NbTaY2O8 in C2, V_Y (q = 0) defect (site 2 of 2), supercell size: 24 atoms
functional: TPSS
remark: doubtful: the moment doesn't fit the electron count, so bands are partly filled on this k-mesh
computed largest energy gap near the Fermi level: 3.159 eV
computed HOMO-LUMO gap: 0.000 eV

GaIn2P3 in P3m1, In_Ga (q = 0) defect (site 2 of 2), supercell size: 36 atoms
functional: PBEsol0
computed largest energy gap near the Fermi level: 2.088 eV
computed HOMO-LUMO gap: 2.088 eV

MoWTe4 in Pmn21, nanosheet, number of layers: 4
functional: optB88-vdW
electronic density of states near the Fermi level (within about 0.2 eV): 0.262 states/eV per atom

BiNaS2 (11-20) in R-3m, 4.1 Å slab
functional: HSE06 hybrid DFT
computed band gap Eg: 3.06 eV
observed: BiNaS2 (alloy, Fm-3m): band gap 1.4 eV (nanostructure, optical absorption)